Simulation summary

| Crystal | Space group | System | experiment | Method | Result |
|---|---|---|---|---|---|
| CoPtNi6 | P4/mmm | - | - | DFT-PBE | D_calc 10.88 g/cm3; average nearest-neighbor distance ⟨dNN⟩ 2.493 Å; a-axis lattice constant 3.599 Å; unit-cell parameter c 7.140 Å; avg. NN distance at the Co site (12 neighbors) 2.499 Å |
| Hf2Ag | Cmcm | - | - | DFT-PBEsol | D_calc 13.20 g/cm3; average nearest-neighbor distance ⟨dNN⟩ 2.958 Å; a-axis lattice constant 4.186 Å; lattice constant b 13.25 Å; unit-cell parameter c 4.217 Å |
| Li4ZrS3O | Cmc2_1 | - | - | DFT-PBE | D_calc 2.405 g/cm3; average nearest-neighbor distance ⟨dNN⟩ 2.161 Å; a-axis lattice constant 9.776 Å; lattice constant b 8.813 Å; unit-cell parameter c 7.411 Å; mean first-shell distance at the Zr site 1.969 Å |
| Zn3SSe2 | P4/nmm | - | - | rev-vdW-DF2 | D_calc 4.989 g/cm3; average nearest-neighbor distance ⟨dNN⟩ 2.473 Å; a-axis lattice constant 4.074 Å; unit-cell parameter c 15.49 Å; avg. NN distance at the Zn site (8 neighbors) 2.686 Å |
| TaAl | P4/mmm | - | - | DFT-r2SCAN | D_calc 10.41 g/cm3; average nearest-neighbor distance ⟨dNN⟩ 2.819 Å; a-axis lattice constant 2.819 Å; unit-cell parameter c 4.173 Å; avg. NN distance at the Ta site (12 neighbors) 2.863 Å |
| ZrGeSiO6 | P2 | - | - | DFT-PBE | D_calc 2.840 g/cm3; average nearest-neighbor distance ⟨dNN⟩ 1.717 Å; a-axis lattice constant 5.378 Å; lattice constant b 6.178 Å; unit-cell parameter c 5.695 Å; β (conventional cell) 117.2 ° |
| Au3PdSb | P2/m | - | - | DFT-PBEsol | D_calc 14.29 g/cm3; average nearest-neighbor distance ⟨dNN⟩ 2.705 Å; a-axis lattice constant 5.711 Å; lattice constant b 4.148 Å; unit-cell parameter c 8.416 Å; β (conventional cell) 107.2 ° |
| CdI2-type MnO2 | - | - | MnO2 (polianite, P42/mnm): density = 4.9 g/cm³ | PBE+D3(BJ) | D_calc 4.409 g/cm3; average nearest-neighbor distance ⟨dNN⟩ 1.915 Å; a-axis lattice constant 2.872 Å; unit-cell parameter c 4.583 Å; minimum Mn–neighbor distance d_min 1.915 Å |
| ordered Hf0.5Zr0.5O2 | Pban | - | - | DFT-r2SCAN | D_calc 8.304 g/cm3; average nearest-neighbor distance ⟨dNN⟩ 2.050 Å; a-axis lattice constant 5.069 Å; lattice constant b 5.198 Å; unit-cell parameter c 5.065 Å; minimum Zr–neighbor distance d_min 2.088 Å |
| Hg2PCl | R3m | - | - | PBE+D3(BJ) | D_calc 6.823 g/cm3; average nearest-neighbor distance ⟨dNN⟩ 2.554 Å; a-axis lattice constant 4.315 Å; unit-cell parameter c 21.17 Å; avg. NN distance at the Cl site (4 neighbors) 2.888 Å |
| stishovite (SiO2) | P42/mnm | - | density = 4.3 g/cm³ (stishovite, approximate value), a = 4.176, c = 2.664 Å (polycrystal, X-ray diffraction) | DFT-PBEsol | D_calc 4.230 g/cm3; average nearest-neighbor distance ⟨dNN⟩ 1.766 Å; a-axis lattice constant 4.196 Å; unit-cell parameter c 2.679 Å; avg. NN distance at the Si site (6 neighbors) 1.783 Å |
| CSi2 | P3m1 | - | - | DFT-PBEsol | D_calc 2.993 g/cm3; average nearest-neighbor distance ⟨dNN⟩ 1.965 Å; a-axis lattice constant 3.181 Å; unit-cell parameter c 17.27 Å; avg. NN distance at the C site (4 neighbors) 1.923 Å |
| PtPdMg2 | C2/m | - | - | DFT-PBE | D_calc 8.746 g/cm3; average nearest-neighbor distance ⟨dNN⟩ 2.722 Å; a-axis lattice constant 8.548 Å; lattice constant b 3.011 Å; unit-cell parameter c 5.270 Å; β (conventional cell) 101.4 ° |
| WC-type VN | - | - | VN (NaCl type, Fm-3m): density = 6.102 g/cm³ (X-ray density) | DFT-PBE | D_calc 6.254 g/cm3; average nearest-neighbor distance ⟨dNN⟩ 2.064 Å; a-axis lattice constant 2.742 Å; unit-cell parameter c 2.648 Å; minimum V–neighbor distance d_min 2.064 Å |
| Zn3Ge3P4F4 | Imm2 | - | - | DFT-PBE | D_calc 3.794 g/cm3; average nearest-neighbor distance ⟨dNN⟩ 2.131 Å; a-axis lattice constant 7.594 Å; lattice constant b 7.702 Å; unit-cell parameter c 9.188 Å; mean first-shell distance at the F site 2.264 Å |
| Ba3In2O6 | I4/mmm | -0.8% biaxial strain in the (100) plane | - | DFT-PBEsol | D_calc 6.475 g/cm3; average nearest-neighbor distance ⟨dNN⟩ 2.245 Å; first-shell Ba bond distance (max.) 2.770 Å; relative change in the (100) interplanar spacing 0.892 % |
| B2NSb | P-6m2 | - | - | r2SCAN+rVV10 | D_calc 3.631 g/cm3; average nearest-neighbor distance ⟨dNN⟩ 1.931 Å; a-axis lattice constant 3.345 Å; avg. NN distance at the Sb site (3 neighbors) 1.931 Å |
| NaMgAs | P63/mmc | - | - | DFT-PBE | D_calc 2.921 g/cm3; average nearest-neighbor distance ⟨dNN⟩ 2.824 Å; a-axis lattice constant 4.508 Å; unit-cell parameter c 7.895 Å; avg. NN distance at the Mg site (3 neighbors) 2.603 Å |
| AuNi | P4/nmm | - | - | DFT-PBEsol | D_calc 15.48 g/cm3; average nearest-neighbor distance ⟨dNN⟩ 2.514 Å; a-axis lattice constant 2.794 Å; unit-cell parameter c 7.025 Å; avg. NN distance at the Ni site (12 neighbors) 2.608 Å |
| WHfO4 | Cmmm | - | - | DFT-PBE | D_calc 9.689 g/cm3; average nearest-neighbor distance ⟨dNN⟩ 2.045 Å; a-axis lattice constant 6.821 Å; lattice constant b 6.996 Å; unit-cell parameter c 3.062 Å; avg. NN distance at the Hf site (6 neighbors) 2.080 Å |
| Na3Cu2F5 | I4/mmm | - | - | DFT-PBEsol | D_calc 3.949 g/cm3; average nearest-neighbor distance ⟨dNN⟩ 2.093 Å; a-axis lattice constant 3.369 Å; unit-cell parameter c 21.56 Å; avg. NN distance at the Cu site (6 neighbors) 2.262 Å |
| ScAlO3 | I4/mcm | - | ScAlO3 (perovskite, Pnma): density = 4.28 g/cm³ | DFT-r2SCAN | D_calc 4.267 g/cm3; average nearest-neighbor distance ⟨dNN⟩ 1.907 Å; a-axis lattice constant 5.110 Å; unit-cell parameter c 7.150 Å; avg. NN distance at the Sc site (4 neighbors) 2.184 Å |
| Sb3B5N8 | P3m1 | - | - | PBE+D3(BJ) | D_calc 4.672 g/cm3; average nearest-neighbor distance ⟨dNN⟩ 1.781 Å; a-axis lattice constant 2.750 Å; unit-cell parameter c 28.83 Å; mean first-shell distance at the Sb site 2.157 Å |
| TiO2 | Pca2_1 | at 6 GPa | TiO2 (rutile, P42/mnm) at ambient pressure: density = 4.23 g/cm³ | DFT-r2SCAN | D_calc 4.434 g/cm3; average nearest-neighbor distance ⟨dNN⟩ 1.860 Å; minimum Ti–neighbor distance d_min 1.860 Å |
| TaLiS2 | P63/mmc | - | - | DFT-r2SCAN | D_calc 5.592 g/cm3; average nearest-neighbor distance ⟨dNN⟩ 2.310 Å; a-axis lattice constant 3.373 Å; unit-cell parameter c 15.19 Å; avg. NN distance at the Li site (2 neighbors) 2.251 Å |
| BaPd2PSb | P4mm | - | - | DFT-PBEsol | D_calc 7.399 g/cm3; average nearest-neighbor distance ⟨dNN⟩ 2.676 Å; a-axis lattice constant 4.331 Å; unit-cell parameter c 6.018 Å; avg. NN distance at the Sb site (5 neighbors) 2.717 Å |
| Na4BaS2Br2 | P4/mmm | - | - | DFT-PBEsol | D_calc 2.688 g/cm3; average nearest-neighbor distance ⟨dNN⟩ 2.812 Å; a-axis lattice constant 4.938 Å; unit-cell parameter c 11.48 Å; mean first-shell distance at the Br site 3.230 Å |
| W3Pt2Al4 | C222 | - | - | DFT-PBEsol | D_calc 12.85 g/cm3; average nearest-neighbor distance ⟨dNN⟩ 2.637 Å; a-axis lattice constant 4.776 Å; lattice constant b 8.352 Å; unit-cell parameter c 6.799 Å; avg. NN distance at the Pt site (10 neighbors) 2.728 Å |
| Pb2AsF | Pmmn | - | - | rev-vdW-DF2 | D_calc 8.338 g/cm3; average nearest-neighbor distance ⟨dNN⟩ 2.684 Å; a-axis lattice constant 4.145 Å; lattice constant b 4.858 Å; unit-cell parameter c 10.05 Å; mean first-shell distance at the Pb site 2.843 Å |
| TaSbS5 | I4mm | - | - | DFT-PBE | D_calc 3.173 g/cm3; average nearest-neighbor distance ⟨dNN⟩ 2.359 Å; a-axis lattice constant 6.722 Å; unit-cell parameter c 10.73 Å; avg. NN distance at the S site (2 neighbors) 2.490 Å |
| HfNbO4 | C2/m | - | - | DFT-PBE | D_calc 6.882 g/cm3; average nearest-neighbor distance ⟨dNN⟩ 2.021 Å; a-axis lattice constant 10.73 Å; lattice constant b 4.107 Å; unit-cell parameter c 7.888 Å; β (conventional cell) 111.4 ° |
| TiCoCuNi | P4mm | - | - | DFT-PBEsol | D_calc 8.050 g/cm3; average nearest-neighbor distance ⟨dNN⟩ 2.434 Å; a-axis lattice constant 3.033 Å; unit-cell parameter c 5.134 Å; avg. NN distance at the Ni site (13 neighbors) 2.624 Å |